Calculated properties

Compound  Space group  Case  measured  Functional  Remark  Result
La2Ir2Ni  Immm, no. 71  -  -  r2SCAN+rVV10  -  cell volume per atom 20.7 Å^3/atom
URu2Si2  C2/m, no. 12  -  URu2Si2 (phase not stated): ordered moment 0.03 μB (for U, approximate; tiny moment in hidden-order phase, possibly not intrinsic, neutron scattering)  PBEsol  -  DOS near EF (about ±0.4 eV) 1.237 states/eV per atom; maximum site-projected spin moment 1.583 μ_B
Ca2MgAu(110) surface  P4/mmm, no. 123  5.1-Å-thick slab  -  SG4  doubtful  DOS near EF (about ±0.2 eV) 0.910 states/eV per atom
ScAl2Si2(0001) surface  P-3m1, no. 164  12.3-Å-thick slab  -  EV93  doubtful  DOS near EF (about ±0.2 eV) 0.430 states/eV per atom
CaScAu4Al2  R-3m, no. 166  Si_{Al}, 1/8 substitution  -  PET-MAD-S 1.6 (machine-learned potential)  -  energy of substitution 0.70 eV
half-Heusler NaCdAs  -  -  NaCdAs (Pnma): volume 22.71 Å³/atom (diffraction)  WC  -  cell volume per atom 23.2 Å^3/atom
ZrTe2 (zirconium ditelluride)  R-3m, no. 166  two-dimensional structure, 1L nanosheet  -  MACE-MPA-0 (machine-learned potential)  doubtful: it includes the strain energy of another functional's geometry  heat of formation -0.90 eV atom⁻¹
CaSb2F12  P-1  -  -  rVV10  -  electron effective mass m* 0.89 m₀
NaLiMnI4  I-4  -  -  PBE0-1/3  -  net magnetic moment μ 0.71 μB per atom
CsYbI3(001) surface  Pnma, no. 62  12.5-Å-thick slab  -  r²SCAN  -  surface energy γ 0.20 J m⁻²
ordered Cd0.6Zn0.4Te(010) surface  Cm, no. 8  8.9-Å-thick slab  -  bond-order (force field)  -  surface energy γ 0.63 J m⁻²
FrTl2In  P21/m  -  -  HSE12s  -  DOS near EF (about ±0.4 eV) 0.437 states/eV per atom
TiPt3  I4/mmm  (100) surface, 7.8 Å film  -  r²SCAN  -  average nearest-neighbour interatomic distance 2.648 angstrom; slab thickness between the outermost nuclei 5.896 angstrom; shortest nearest-neighbor distance 2.597 angstrom
CeRuSi3(100) surface  I4mm, no. 107  10.4-Å-thick slab  -  HSE06  -  DOS near EF (about ±0.2 eV) 0.401 states/eV per atom
LaCuHf2N4  Cmcm, no. 63  Ba_{La}, 1/6 substitution  -  r²SCAN  -  energy of substitution 2.71 eV
Zn6Se5Te(10-10) surface  P31m, no. 157  6.0-Å-thick slab  -  LDA  -  E_vac − E_VBM 6.00 eV
Ba2AuN  R3m  -  -  r²SCAN  -  electron effective mass m* 0.44 m₀
CaAg2In5  Immm  Zn substituting for Ag, 1 in 6  -  r2SCAN+SOC  doubtful: it includes the strain energy of another functional's geometry  energy of substitution 0.20 eV
La2HfRuAs2O2  P-4m2, no. 115  -  -  r²SCAN  -  DOS near EF (about ±0.4 eV) 0.257 states/eV per atom
MgYNi2Si2  P-3m1  (11-20) surface, 4.0 Å film  -  r²SCAN  -  average nearest-neighbour interatomic distance 2.410 angstrom; slab thickness between the outermost nuclei 2.923 angstrom; shortest nearest-neighbor distance 2.254 angstrom
RhPt2  I4/mmm, no. 139  -  -  HSE06  -  DOS near EF (about ±0.4 eV) 1.151 states/eV per atom
MgCoO3(0001) surface  R-3, no. 148  9.0-Å-thick slab  -  HSE06  -  computed VBM–CBM gap 2.37 eV
MgW4Ir5  P4/mmm  (110) surface, 5.9 Å film  -  HSE06  doubtful  DOS near EF (about ±0.2 eV) 0.513 states/eV per atom
Sr2Pd3CuSb4  P-4m2, no. 115  Bi_{Sb} (site 3 of 3), 1/16 substitution  -  HSE06  -  energy of substitution 0.50 eV